Calculated properties

Ca12Al14O33 (C12A7) in I-4
functional: rVV10
formation energy per atom: -3.23 eV atom⁻¹
observed: Ca12Al14O33 (I-43d): formation enthalpy -19374 kJ/mol (298 K)

BaHo2ZnO5 (barium holmium zinc oxide) in Pnma
functional: revPBE
formation energy per atom: -2.72 eV atom⁻¹

CaAl2Si2O7(OH)2·H2O in Cmcm
functional: revTPSS
formation energy per atom: -2.35 eV atom⁻¹
observed: formation enthalpy -4859 kJ/mol for CaAl2Si2O7(OH)2(H2O) (lawsonite, 298 K)

Cr2SiO4 (chromium(II) orthosilicate) in Fddd
functional: optB86b-vdW
formation energy per atom: -2.08 eV atom⁻¹

NaCl-type lithium iodide
functional: r2SCAN+rVV10, corrected for spin-orbit coupling
formation energy per atom: -1.35 eV atom⁻¹
observed: formation enthalpy -270.3 kJ/mol (cubic, 298 K)

NbMn2 in P63/mmc
functional: BLYP
formation energy per atom: -0.12 eV atom⁻¹
observed: formation enthalpy -45.04 kJ/mol (C14 Laves, MgZn2-type, 298 K, drop isoperibolic calorimetry in Ni bath)

ulexite (NaCaB5O6(OH)6·5H2O)
functional: revPBE
formation energy per atom: -1.52 eV atom⁻¹

tetragonal TlInSe2 in I4/mcm
functional: revPBE
formation energy per atom: -0.51 eV atom⁻¹

TlBiS2 in R-3m
functional: r²SCAN
formation energy per atom: -0.49 eV atom⁻¹

rock-salt zirconium carbide
functional: RPBE
formation energy per atom: -0.82 eV atom⁻¹
observed: formation enthalpy -45 kcal/mol (298 K)

A15 Cr3Ga
functional: MACE-MPA-0 (a learned potential that was trained on PBE), at its own relaxed structure and not DFT's
formation energy per atom: -0.04 eV atom⁻¹
observed: formation enthalpy -47.1 kJ/mol (give or take 0.019, by high-temperature direct synthesis calorimetry)

Ni2B (dinickel boride) in I4/mcm
functional: HSEsol
formation energy per atom: -0.28 eV atom⁻¹
observed: formation enthalpy -63.8 kJ/mol (tetragonal, 298 K)

gamma-cesium lead iodide
functional: PBE+D3
formation energy per atom: -1.02 eV atom⁻¹
observed: formation enthalpy -538.9 kJ/mol (solution calorimetry in DMSO)

UO2 in Fm-3m
functional: optB86b-vdW
formation energy per atom: -3.45 eV atom⁻¹
observed: formation enthalpy -1085 kJ/mol (298 K)

marokite (CaMn2O4)
functional: HSEsol
formation energy per atom: -2.41 eV atom⁻¹

smithsonite (zinc carbonate) in R-3c
functional: revTPSS
formation energy per atom: -1.37 eV atom⁻¹
observed: formation enthalpy -812.78 kJ/mol, or -1.6848 eV/atom (298.15 K)